{"compound": "Zr2IrNi3Si4", "space_group": "P-4m2", "method": "DFT (LDA)", "density of states N(E) averaged over approximately EF ± 0.2 eV [states/eV per atom]": 0.406}
{"compound": "TaNi4", "space_group": "R-3m", "method": "r2SCAN+rVV10", "density of states N(E) averaged over approximately EF ± 0.2 eV [states/eV per atom]": 1.134, "near-EF spin polarization [%]": -58.35, "largest local magnetic moment (spin contribution) [μ_B]": 0.821}
{"compound": "U2NBiTe2", "space_group": "P-4m2", "method": "DFT-r2SCAN", "mean atomic volume [Å3/atom]": 25.9}
{"compound": "In5CuSe6S2", "space_group": "R3m", "system": "with the lattice vectors of Sc5CuSe6S2", "method": "BLYP", "density of states N(E) averaged over approximately EF ± 0.4 eV [states/eV per atom]": 0.249}
{"compound": "KCuF6", "space_group": "R-3", "method": "DFT-PBEsol", "ΔHf [eV atom⁻¹]": -1.44}
{"compound": "Cu3AgAl4O8", "space_group": "R-3m", "method": "SevenNet-0 (machine-learned potential)", "mean atomic volume [Å3/atom]": 10.5}
{"compound": "La2C2As4ClF", "space_group": "Pm", "method": "DFT-HSE06", "calculated minimum direct energy gap [eV]": 1.459}
{"compound": "TaW3Co8", "space_group": "P-4m2", "method": "DFT-r2SCAN", "magnetic moment per atom [μ_B/atom]": 1.29}
{"compound": "Zr3TiV2Ge4", "space_group": "Amm2", "method": "DFT-r2SCAN", "ΔHf [eV atom⁻¹]": -0.69}
{"compound": "Fe3Sn2", "space_group": "R-3m", "system": "under biaxial strain of +1.5% in the (0001) plane", "method": "mBEEF", "density of states N(E) averaged over approximately EF ± 0.2 eV [states/eV per atom]": 0.427, "near-EF spin polarization [%]": -3.97, "largest local magnetic moment (spin contribution) [μ_B]": 2.440, "experiment": "unstrained Fe3Sn2 (R-3m): ordered moment = 2.1 μB (single crystal, for Fe, 5 K, saturation magnetization per Fe)"}
{"compound": "AgInSn", "space_group": "C2/m", "system": "uniaxially strained by -1% along [001]", "method": "DFT-PBEsol", "mean atomic volume [Å3/atom]": 24.0}
{"compound": "FeCoSn", "space_group": "P3m1", "method": "DFT-r2SCAN", "density of states N(E) averaged over approximately EF ± 0.2 eV [states/eV per atom]": 0.563, "near-EF spin polarization [%]": -31.07, "largest local magnetic moment (spin contribution) [μ_B]": 2.954}
{"compound": "CaAu4In2", "space_group": "I4/mmm", "method": "DFT-PBEsol", "density of states N(E) averaged over approximately EF ± 0.2 eV [states/eV per atom]": 0.290}
{"compound": "Ir7In", "space_group": "Fm-3m", "method": "DFT-PBEsol", "remark": "doubtful", "density of states N(E) averaged over approximately EF ± 0.2 eV [states/eV per atom]": 0.770}
{"compound": "Ca2SnSiP4", "space_group": "I-4", "method": "DFT-r2SCAN", "electron band mass [m0]": 0.63}
{"compound": "Y2GdScS6", "space_group": "C2/m", "method": "DFT-r2SCAN", "electron band mass [m0]": 0.49}
{"compound": "NbPt2Ni", "space_group": "I4/mmm", "method": "rev-vdW-DF2", "mean atomic volume [Å3/atom]": 14.7}
{"compound": "In2BrI", "system": "atomically thin sheet", "method": "DFT-PBEsol", "remark": "doubtful", "ionization energy [eV]": 5.51}
{"compound": "LaLuSi2", "space_group": "Amm2", "method": "DFT-HSE06", "density of states N(E) averaged over approximately EF ± 0.2 eV [states/eV per atom]": 0.538, "mean carrier speed at the Fermi energy [10⁵ m/s]": 4.085, "Hill-averaged shear modulus GH [GPa]": 55.42, "VRH-averaged elastic modulus E [GPa]": 136.2, "Poisson's ratio from the Hill-averaged bulk and shear moduli": 0.229, "polycrystalline longitudinal sound velocity [km s⁻¹]": 4.865}
{"compound": "SnGe4S3Te2", "space_group": "R3m", "system": "under biaxial strain of +2.4% in the (0001) plane", "method": "DFT-r2SCAN", "a [Å]": 4.089, "c-axis length [Å]": 51.82, "density [g/cm³]": 5.051, "mean nearest-neighbour distance [Å]": 2.709, "minimum first-shell coordination distance d_min of S [Å]": 2.609, "distance from S to its farthest first-shell neighbor [Å]": 3.098}
{"compound": "Ti8Ru3Pd", "space_group": "P4/mmm", "method": "PET-OMat-S (machine-learned potential)", "ΔHf [eV atom⁻¹]": -0.50}
{"compound": "H4SnNCl3", "space_group": "R3", "method": "DFT-HSE06", "calculated Eg [eV]": 2.72}
{"compound": "Ba4CaTe5", "space_group": "R-3m", "method": "PET-OMat-S (machine-learned potential)", "remark": "without LO-TO splitting", "maximum zone-center phonon frequency (no LO-TO splitting) [cm^-1]": 175}
{"compound": "Sr2LaTaO6", "space_group": "R-3", "method": "DFT-HSE06", "calculated minimum direct energy gap [eV]": 5.468, "Hill-averaged shear modulus GH [GPa]": 52.00, "VRH-averaged elastic modulus E [GPa]": 137.8, "second-order elastic constant C11 [GPa]": 234.4, "second-order elastic constant C12 [GPa]": 110.9, "second-order elastic constant C13 [GPa]": 75.98}